Computed values

Q: What does PET-OMAD-S (machine-learned potential) give for hexagonal Cl3La (No. 176) (at a pressure of 4 GPa)?
A: The volume is 24.3 Å³/atom.

Q: What does LDA give for AuZr2 (No. 139)?
A: The volume is 20.1 Å³/atom.
Experiment gives it a volume of 20.52 Å³/atom (diffraction).